Simulation summary

Formula & Space group & Method & ε$_{s}$ & experiment \\
\hline
layered perovskite Nb$_{2}$O$_{7}$Sr$_{2}$ & Cmc2$_{1}$ & PBE+D3 & 52.0 & static permittivity 48 (at 10 kHz) \\
danburite (B$_{2}$CaO$_{8}$Si$_{2}$) & - & DFT (PBEsol) & 7.5 & static permittivity 6.74 (by parallel-plate capacitance, on a single crystal) \\
rock-salt RbF & Fm-3m & PBE+D3 & 6.8 & static permittivity 6.5 (NaCl structure, 300 K, 500 Hz to 20 MHz) \\
zinc blende AlAs & - & r²SCAN+D4 & 10.1 & static permittivity 10.1 (zincblende, 300 K) \\